Within PET-OMat-S (machine-learned potential), AgCuAl2 (P-6m2) is found to have a Voigt–Reuss–Hill shear modulus of 33.92 GPa, an isotropic Young's modulus in the Voigt–Reuss–Hill (VRH) scheme of 91.34 GPa, a stiffness matrix element C11 of 132.9 GPa, a stiffness matrix element C12 of 78.18 GPa, a stiffness matrix element C13 of 72.82 GPa and a stiffness matrix element C33 of 185.4 GPa.

SnPtS$_{4}$ (No. 10) was studied in PBE0@PBE, where its theoretical smallest direct gap equals 2.310 eV.

ZrGeSi2O8 (P2/m) (+2% biaxial strain in the (100) plane) was studied in rigid-ion Morse (force field), where its strain energy per atom equals 10.63 meV/atom and its mean in-plane stress σ$_{∥}$ (positive = tensile) equals 8.563 GPa.

RuCoAl$_{2}$ (No. 123) (at p = 6 GPa) was studied in DFT (PBEsol), where its a equals 2.883 Å, its cell length c equals 5.751 Å, its volumetric mass density equals 7.432 g/cm³, its mean nearest-neighbour (NN) spacing equals 2.480 Å, its minimum first-shell coordination distance d$_{min}$ of Al equals 2.464 Å and its maximum first-shell Al–neighbour separation r$_{max}$ equals 2.983 Å.

Within PBE+D3, ordered Cd$_{0.5}$Zn$_{0.5}$Se (No. 115) is found to have an average volume per atom of 25 Å3/atom.

As measured, Zr0.5Ti0.5O2 (alloy, Pbcn) has a band gap of 3.65 eV (diffuse reflectance at room temperature). ordered Zr$_{0.5}$Ti$_{0.5}$O$_{2}$ (No. 119) was studied in hybrid DFT (HSE06), where its theoretical VBM–CBM gap equals 3.8 eV.

Ta$_{2}$CSi (No. 25) was studied in DFT (PBE), where its average volume per atom equals 15 Å3/atom.

MgCr$_{4}$Te$_{8}$ (No. 166) was studied in MACE-MPA-0 (machine-learned potential), where its minimum optical phonon frequency ω$_{min}$ at the Γ point (imaginary modes negative) equals 46.55 cm^-1.